Q: What does GGA-PBE give for ordered Hf0.5Zr0.5O2 (space group Pmmn)?
A: The calculated band gap is 4.19 eV.

Task: estimate the HSE result for a two-dimensional (2D) nanosheet of MgO.
Answer: calculated band gap 4.28 eV

Task: estimate the r²SCAN result for RuNiGe4 (space group R-3m) (under biaxial strain of +3% in the (11-20) plane).
Answer: calculated band gap 0.00 eV

Q: What does DFT-LDA give for Sc2GaAlO6 (space group Cm) (+2.4% biaxial strain in the (100) plane)?
A: The calculated band gap is 3.61 eV.

Q: What does GGA-PBEsol give for GeSi2N4 (space group Cc)?
A: The calculated band gap is 3.29 eV.

Q: What does GLLB-SC give for ordered Mg0.5Cd0.5Te (space group P3m1) (at 4 GPa)?
A: The calculated band gap is 2.70 eV.

Experiment gives BaS (NaCl structure, Fm-3m) at ambient pressure a band gap of 3.81 eV (2 K, indirect, X-Gamma).
Task: estimate the HSE result for rock-salt BaS (at 2 GPa).
Answer: calculated band gap 3.11 eV

Q: What does GW (G0W0 from PBE) give for SbVBr8 (space group P2) (remark: doubtful: the step to a band edge, which was taken from another method's bands, may not hold here)?
A: The calculated band gap is 1.18 eV.

Q: What does HSE give for ordered Ge0.5Si0.5S2 (space group I-4)?
A: The calculated band gap is 3.55 eV.

In experiments on GaSe (P-6m2), the band gap is 2.0 eV (300 K).
Q: What does GW (G0W0 from PBE) give for ε-GaSe?
A: The calculated band gap is 1.66 eV.

Measurements on unstrained GaN (hexagonal, P63mc) find a band gap of 3.5 eV (0 K).
Task: estimate the PBE0@PBE result for wurtzite GaN (+1% uniaxial strain parallel to [1-100]).
Answer: calculated band gap 3.80 eV

When ZrO2 (cubic fluorite, Fm-3m) at ambient pressure is measured, the band gap is 5.8 eV (indirect).
Task: estimate the GGA-PBEsol result for cubic ZrO2 (space group Fm-3m) (at 4 GPa).
Answer: calculated band gap 3.36 eV

Task: estimate the HSE06@PBE result for ordered In0.25Ga0.625Al0.125P (space group P3m1) (+3% uniaxial strain parallel to [1-100]).
Answer: calculated band gap 1.19 eV

Task: estimate the DFT-LDA result for W7Co (space group Im-3m).
Answer: calculated band gap 0.00 eV

Q: What does PBE0@PBE give for ordered GeS0.125Se0.875 (space group Pm) ([010]–[100] shear strain: +3.6%)?
A: The calculated band gap is 1.74 eV.

When Mo7Ir3 (phase not stated) is measured, the band gap is 0 eV (a metal, no gap).
Task: estimate the GGA-PBE result for Mo7Ir3 (space group P3m1).
Answer: calculated band gap 0.00 eV

Q: What does GGA-PBE give for In3Al3N5P (space group P3m1) (on the lattice of Ga3Al3N5P)?
A: The calculated band gap is 0.00 eV.

When CsI (Pm-3m) is measured, the band gap is 6.2 eV.
Task: estimate the HSEsol result for CsCl-type CsI (space group Pm-3m).
Answer: calculated band gap 4.52 eV

As measured, SiO2 (P42/mnm) has an optical gap of 8.75 eV (single crystal, 290 K, optical absorption threshold).
Q: What does HSE06@PBE give for stishovite (SiO2)?
A: The calculated band gap is 7.17 eV.

Q: What does SCAN give for TaNb2AsO10 (space group Pm) (-2% uniaxial strain parallel to [010])?
A: The calculated band gap is 0.63 eV.

Experimentally, unstrained BaTiO3 (Pm-3m) has a band gap of 3.41 eV (thermal gap from high-temperature equilibrium conductivity (above 600 C), conductivity minimum vs PO2).
Q: What does GW (G0W0 from PBE) give for cubic BaTiO3 (space group Pm-3m) (-3.6% uniaxial strain along [111], other dimensions held)?
A: The calculated band gap is 3.00 eV.

Q: What does r²SCAN give for ordered K2LiAs0.5P0.5 (space group Amm2) (under biaxial strain of +3% in the (001) plane)?
A: The calculated band gap is 1.11 eV.

Experimentally, Zr0.5Ti0.5O2 (alloy, Pbcn) has a band gap of 3.65 eV (diffuse reflectance at room temperature).
Q: What does AM05 give for ordered Zr0.5Ti0.5O2 (space group Pmmn)?
A: The calculated band gap is 2.24 eV.

Task: estimate the LAK result for ordered Ge0.1Si0.9 (space group I-4m2).
Answer: calculated band gap 1.12 eV